First-principles data

When unstrained GeO2 (rutile, P42/mnm) is measured, the longitudinal speed of sound is 8.56 km/s (298 K), the transverse speed of sound is 4.9 km/s (298 K) and the Debye temperature is 773.3 K (293 K, from elastic constants, Hill average of single-crystal elastic constants, ultrasonic pulse). With DFT-PBEsol, we obtain for rutile GeO2 (P4_2/mnm) ((100) plane strained biaxially by +3%) a longitudinal wave velocity of the polycrystalline aggregate of 7.844 km/s, a shear sound speed (polycrystalline) of 4.584 km/s and a Debye temperature (elastic) of 709.9 K.
With DFT-r2SCAN, we obtain for TiNbMo2 (Fm-3m) (remark: doubtful) a N(E) within ~0.2 eV of EF of 1.114 states/eV per atom.
Calculations on Cu2ZnO3 (P-3m1) with DFT-PBEsol yield a N(E) within ~0.2 eV of EF of 0.681 states/eV per atom.
With DFT-PBEsol, we obtain for WRuN (R3m) a product of resistivity and electron mean free path in the ab plane of 10.34 10⁻¹⁶ Ω m² and a (ρλ)_c of 21.15 10⁻¹⁶ Ω m².
With DFT-PBEsol, we obtain for AlBP2 (P-4m2) ((110) plane strained biaxially by -2.25%) a perpendicular strain ε⊥ along the (110) normal of 2.015 %.
Calculations on zinc-blende BP (F-43m) with DFT-PBE yield an orientationally averaged effective hole mass (harmonic average) of 0.282 m_e.
In experiments on unstrained H2CdO2 (Cm), the volume is 9.85 Å³/atom (diffraction). With PBEsol+D3, we obtain for H2CdO2 (P-3m1) (-1% biaxial strain in the (0001) plane) a volume per atom of 9.1 Å^3/atom.
When CdSe (P63mc) is measured, the band gap is 1.74 eV (α, 298 K). Calculations on cadmoselite (CdSe) with DFT-PBE yield a computed Eg of 0.66 eV.